Calculated properties

When a Cd-on-Ti substitution in Ruddlesden–Popper Ti₂Sr₃O₇ (on 1 of 8 sublattice sites) is calculated with DFT (r2SCAN) (remark: doubtful: the moment doesn't fit the electron count, so bands are partly filled on this k-mesh), the M_tot per cell is 1.057 μ_B and the largest atomic spin magnetic moment is 0.369 μ_B.
When a Ni-on-Cu substitution (site 3 of 3) in orthorhombic AlCu₄Ti₃ in Pmm2, #25 (on 1 of 16 sublattice sites) is calculated with MACE-MPA-0 (machine-learned potential), the ΔE_sub is -0.5 eV.
We ran rev-vdW-DF2 on tetragonal ZnPd₅Se in P4/mmm, #123 and found that its electronic density of states near the Fermi level (within about 0.4 eV) is 0.337 states/eV per atom.
When a (001) slab of cubic titanium diselenide (TiSe₂) in Fd3̄m, #227 (thickness t = 7.5 Å) is calculated with DFT (r2SCAN), the mean nearest-neighbour distance is 2.474 angstrom, the geometric slab thickness excluding atomic radii is 5.553 angstrom and the closest atom–atom distance is 2.430 angstrom.
When a (010) slab of monoclinic Ca₆S₅ in C2/m, #12 (thickness t = 17.9 Å) is calculated with DFT-PBEsol, the calculated Eg^dir is 0.298 eV.
When triclinic V₂NbTa₃N₃ in P1, #1 is calculated with DFT-PBEsol, the calculated electronic band gap is 0.0 eV.
When a neutral N vacancy in Mn6N in C2/m (28-atom cell) is calculated with DFT (r2SCAN), the electronic density of states near the Fermi level (within about 0.4 eV) is 1.133 states/eV per atom.
When Cd0.25Zn0.75S (alloy, P63mc) is measured, the band gap is 3.2 eV (film, optical absorption). When the (11-20) surface of CdZn3S4 in R3m (9.6 Å film) is calculated with HISS, the calculated Eg^dir is 3.711 eV.
When orthorhombic RuNbTa in Fmm2, #42 is calculated with DFT (r2SCAN), the mass per unit volume is 12.57 g cm⁻³, the mean nearest-neighbour distance is 2.754 angstrom, the mean nearest-neighbour (NN) distance of tantalum for a coordination number of 14 is 2.964 angstrom and the mean nearest-neighbour (NN) distance of niobium for a coordination number of 14 is 2.968 angstrom.
We ran HSE06+D3(BJ) on a neutral Zr antisite on the I site in orthorhombic ZrIBr₂ in Amm2, #38 (32-atom supercell, referenced to the pure elements) (remark: doubtful: it includes the strain energy of another functional's geometry) and found that its ΔEf is 6.5 eV.
When a neutral Ag antisite on the Au site (next to 8 Au and 4 Cu) in monoclinic CuAg₂Au₅ in C2/m, #12 (32-atom supercell, referenced to the pure elements) is calculated with r²SCAN+SOC (remark: doubtful: it includes the strain energy of another functional's geometry), the ΔEf is 0.0 eV.
When an isolated sheet of orthorhombic ordered GaSe₀.₅S₀.₅ in Imm2, #44 (1-layer-thick film) is calculated with DFT (r2SCAN), the E_vac − E_CBM is 3.5 eV.
We ran optB86b-vdW+SOC on a (112̄0) slab of hexagonal Hg₂U in P6/mmm, #191 (thickness t = 5.1 Å) and found that its WF is 4.3 eV.
We ran DFT-PBEsol on a Re-on-Mn substitution (next to 6 Mn, 6 V and 2 W) in orthorhombic Mn₄WV₃ in Pmmm, #47 (on 1 of 16 sublattice sites) and found that its electronic density of states near the Fermi level (within about 0.4 eV) is 0.782 states/eV per atom.
When a neutral Al-site vacancy in hexagonal AlBaBO₃F₂ in P6₃/m, #176 (48-atom supercell) is calculated with r²SCAN+rVV10, the M_tot per cell is 3 μ_B and the largest atomic spin magnetic moment is 0.561 μ_B.
We ran DFT (r2SCAN) on a (110) slab of tetragonal ordered Ta₀.₅Nb₀.₅W in P4/mmm, #123 (thickness t = 6.8 Å) and found that its E_surf is 3.1 J m⁻².